First-principles data

HfSrF₆ in R3̄m
functional: DFT-PBEsol
V/N: 14.0 Å³ per atom
observed: HfSrF6 (P21/c): volume = 15.94 Å³/atom (293 K, diffraction)

Li₂Rb₂TeSe in Imma, uniaxially strained by +2% along [001]
functional: DFT-r2SCAN
static dielectric constant: 8.5

Sr₄Sb₂O in I4mm
functional: DFT-PBEsol
remark: without LO-TO splitting
maximum zone-center phonon frequency (no LO-TO splitting): 293 1/cm

HgMgO₂ in Pmmn
functional: DFT-PBEsol
heat of formation: -1.46 eV/atom

PtZr2S3Te3 in Cm
functional: HSE06+D3(BJ)
V/N: 22.9 Å³ per atom

KAsF₄ in C2
functional: r²SCAN+D3(BJ)-ATM
static dielectric constant: 6.0

sinoite (Si₂N₂O)
functional: DFT (LDA)
remark: doubtful: it includes the strain energy of another functional's geometry
heat of formation: -1.91 eV/atom
observed: formation enthalpy = -1.917 eV/atom (sinoite, 298.15 K)

Ag₃LiKNBr₂ in R3m
functional: r²SCAN+SOC
remark: doubtful: it includes the strain energy of another functional's geometry
heat of formation: -0.37 eV/atom

Ca3Ga2O6 in I4/mmm, at 3 GPa
functional: MACE-MPA-0 (machine-learned potential)
V/N: 12.5 Å³ per atom

V₂TiTaN₄ in Pmm2
functional: DFT-PBEsol
remark: without LO-TO splitting
maximum zone-center phonon frequency (no LO-TO splitting): 700 1/cm

MoHf₂ in Cmcm, uniaxially strained by +2% along [010]
functional: DFT-r2SCAN
calculated VBM–CBM gap: 0.00 eV

rhombohedral perovskite NbKO₃
functional: MS-PBEl
V/N: 13.5 Å³ per atom
observed: NbKO3 (P4mm): volume = 12.98 Å³/atom (diffraction)

Ga₂Hf₈SiGe in P422
functional: DFT-PBEsol
near-Fermi-level density of states (DOS, window half-width ≈ 0.4 eV): 0.787 states/eV per atom
Voigt–Reuss–Hill shear modulus: 81.62 GPa
polycrystalline Young's modulus (Hill): 203.8 GPa
ω_max(Γ) of the simulation cell: 320.0 1/cm
ΔE_mix vs. I422 Hf₄GaSi and I422 Hf₄GaGe: -1.253 meV/atom
isotropic Poisson ratio (VRH): 0.249

monoclinic wolframite-type WCuO₄ in P2/c, (010) in-plane biaxial strain of +2%
functional: DFT-r2SCAN
remark: not the ground state
V/N: 11.1 Å³ per atom
observed: unstrained WCuO4 (P-1): volume = 11.02 Å³/atom (diffraction)

LuAcO₂Se in C2/m
functional: DFT-PBEsol
⟨ε∞⟩: 5.742
directionally averaged long-wavelength refractive index: 2.396

Heusler Co₂FeGe, uniaxially strained by +1.2% along [110]
functional: DFT-r2SCAN
mass density: 8.774 g/cm³
average nearest-neighbor distance ⟨dNN⟩: 2.464 Å
minimum first-shell distance around Ge: 2.464 Å
distance from germanium to the furthest atom in its first coordination sphere: 2.484 Å
average Poisson strain: -0.330 %

Cd₃MgS₃Se in P3m1
functional: optB88-vdW
remark: without LO-TO splitting
maximum zone-center phonon frequency (no LO-TO splitting): 317 1/cm

Mg2TaO3 in P-3m1
functional: DFT-HSE06
remark: doubtful: a missing or small moment may come from starting with too little spin, or none
calculated VBM–CBM gap: 0.00 eV

Pt₂KAs₂ in I4/mmm
functional: DFT-r2SCAN
remark: without LO-TO splitting
maximum zone-center phonon frequency (no LO-TO splitting): 193 1/cm

CaO₂ in Immm
functional: DFT-HSE06
calculated minimum vertical band gap: 4.705 eV

In₂Co in P4/mmm
functional: DFT-HSE06
V/N: 19.0 Å³ per atom
observed: In2Co (Fddd): volume = 18.46 Å³/atom (diffraction)

Ru₄GeSi₃ in R3, pressurized to 8 GPa
functional: DFT-HSE06
calculated minimum vertical band gap: 0.823 eV

RhTi₆Te₂ in P6̄2m
functional: PET-OMat-S (machine-learned potential)
lowest optical-branch frequency at the BZ center (negative for an imaginary mode): 89.04 1/cm

Au₂InSb in R3̄m
functional: DFT-PBEsol
V/N: 22.2 Å³ per atom

Mg4RhAu in P4/mmm
functional: DFT-HSE06
near-Fermi-level density of states (DOS, window half-width ≈ 0.2 eV): 0.250 states/eV per atom

CuPN₂ in I4̄2d, uniaxially strained by -1.2% along [001]
functional: DFT-PBEsol
energy difference ΔE with respect to the unstrained lattice: 0.916 meV/atom
axial stress under uniaxial loading (tensile positive): -2.559 GPa

RuTi₃ in Immm
functional: optB88-vdW
calculated VBM–CBM gap: 0.00 eV

cinnabar (HgS) in P3221, +0.8% biaxial strain in the (11-20) plane
functional: r²SCAN+D4+SOC
energy difference ΔE with respect to the unstrained lattice: 0.443 meV/atom
mean in-plane normal stress in the tension-positive convention: 0.363 GPa

Ba₄P₂O in Cmce, (001) in-plane biaxial strain of +1%
functional: DFT-r2SCAN
V/N: 32.2 Å³ per atom

NbTi₃N₄ in I4/mmm
functional: r²SCAN+SOC
calculated VBM–CBM gap: 0.00 eV

Y₂SiSe in P4/mmm, cell parameters taken from Sc₂SiSe
functional: DFT-PBEsol
in-plane ρ0 × λ (⊥ c): 27.80 10⁻¹⁶ Ω m²
ρ0λ along c: 24.61 10⁻¹⁶ Ω m²

K2CdGeS4 in I-4
functional: r²SCAN+SOC
V/N: 27.0 Å³ per atom